## CaGa2P2 (space group P63/mmc, #194), +2.4% isotropic strain within the (0001) plane
PW91 results
remark: doubtful: the gap is so narrow that the bands may be crossed or inverted
calculated lowest direct bandgap: 0.210 eV

## arsenic(III) iodide (space group R-3, #148), uniaxial [1-100] strain of +2%
rev-vdW-DF2 results
calculated lowest direct bandgap: 1.918 eV

## MoSSe (space group P-6m2, #187), -2.4% isotropic strain within the (0001) plane
HSE06@PBE results
calculated lowest direct bandgap: 1.834 eV

## alpha-quartz silicon dioxide (space group P3121, #152)
rSCAN results
calculated lowest direct bandgap: 6.753 eV
measured: SiO2 (P42/mnm): optical gap = 8.75 eV (single crystal, 290 K, optical absorption threshold)

## HgPSe3 (space group C2/m)
vdW-DF-cx results
calculated lowest direct bandgap: 0.657 eV

## BiCuS3Sr (space group Cmcm, #63)
LDA results
calculated lowest direct bandgap: 1.440 eV

## ordered Si0.5Ge0.5 (space group P-3m1, #164), uniaxial [0001] strain of -1.5%
LDA results
calculated lowest direct bandgap: 0.683 eV

## BeO4Te (space group I-4, #82), [100]–[001] shear strain: +5.4%
HSE06@PBE results
calculated lowest direct bandgap: 4.864 eV

## bismuth telluride chloride (space group P63mc, #186), +3% isotropic strain within the (0001) plane
PBE+D3(BJ) results
calculated lowest direct bandgap: 1.015 eV
measured: BiTeCl (P63mc): band gap = 0.77 eV (an absorption edge that doping may raise slightly, at 5 K, by infrared transmission, on thin flakes)

## Ba2I2O (space group Ibam, #72)
PBE results
calculated lowest direct bandgap: 3.256 eV

## Cd4Hg2SSe5 (space group P3m1, #156), +1.6% biaxial strain in (11-20), no Poisson relaxation
HSE06+D3(BJ) results
calculated lowest direct bandgap: 0.606 eV

## ordered Mg0.5Zn0.5O (space group Cm, #8), 2 GPa
WC results
calculated lowest direct bandgap: 1.933 eV
measured: Mg0.5Zn0.5O (alloy, P63mc): band gap = 4.5 eV (film)

## cuprite-structure argentous oxide
HSE03 results
calculated lowest direct bandgap: 1.065 eV
measured: band gap = 1.2 eV (approximate value)

## magnesium selenide (space group F-43m, #216), at the lattice parameters of MgS
r2SCAN+D4 results
calculated lowest direct bandgap: 4.132 eV
measured: unstrained MgSe (zinc blende, F-43m): band gap = 4.05 eV (300 K)

## rock-salt InN (space group Fm-3m)
r²SCAN results
calculated lowest direct bandgap: 1.249 eV
measured: InN (P63mc): band gap = 0.7 eV (300 K, direct)

## Al3O6Y (space group C2/m, #12), -2.4% isotropic strain within the (001) plane
LDA results
calculated lowest direct bandgap: 4.782 eV

## Sn7Si (space group P3m1), +1.5% biaxial strain in the (10-10) plane, other dimensions held
PBE0 results
remark: doubtful: the step to a band edge, which was taken from another method's bands, may not hold here
calculated lowest direct bandgap: 0.368 eV

## Hg4SSeTe2 (space group P-42m), on the lattice of Cd4SSeTe2
r2SCAN0 results
remark: doubtful: the run may have ended in a false, metastable or unconverged electronic or spin state
calculated lowest direct bandgap: 0.490 eV

## Hf2ZrSnO8 (space group Pmm2)
AM05 results
calculated lowest direct bandgap: 2.568 eV

## wurtzite gallium(III) nitride, +3% biaxial strain in (11-20), no Poisson relaxation
LDA results
calculated lowest direct bandgap: 1.192 eV
measured: unstrained GaN (wurtzite, P63mc): band gap = 3.42 eV

## 2H-CuAlO2 (space group P63/mmc)
PBE results
calculated lowest direct bandgap: 2.548 eV

## zinc-blende aluminium phosphide, +3% isotropic strain within the (111) plane
revPBE results
calculated lowest direct bandgap: 2.671 eV
measured: unstrained AlP (F-43m): smallest direct gap = 3.6 eV (298 K, at zone centre)

## trigonal LN
rSCAN results
calculated lowest direct bandgap: 3.944 eV
measured: smallest direct gap = 3.8 eV (single crystal, optical absorption)

## ordered Mg0.2Zn0.8S (space group I-4, #82)
HSE06@PBE results
calculated lowest direct bandgap: 3.525 eV